* Rh2MnIn intermetallic (space group P4/mmm, #123), 120-degree spiral spin configuration: GGA-PBEsol maximum local spin moment 3.576 Bohr magnetons, ΔE vs. the calculation with initially parallel spins 34.98 meV per Mn atom, electronic DOS in a window of about ±0.4 eV centered on the Fermi energy 0.671 states/eV per atom
* La2NiHfO6 (lanthanum nickel hafnium oxide) (space group R-3, #148): GGA-PBEsol (remark: not the ground state) maximum local spin moment 1.564 Bohr magnetons
* Ba3NiNb2O9 (space group P-3m1), -1.5% uniaxial strain along [11-20]: BEEF-vdW maximum local spin moment 1.587 Bohr magnetons [experimental value: unstrained Ba3NiNb2O9 (P-3m1): ordered moment = 1.81 μB (for Ni, 2 K, neutron powder diffraction)]
* YUO4 (yttrium uranium oxide) (space group P4/mmm, #123), under biaxial strain of +1.6% in the (001) plane: PBEsol+U+SOC maximum local spin moment 0.926 Bohr magnetons, largest orbital moment magnitude on any atom 1.445 Bohr magnetons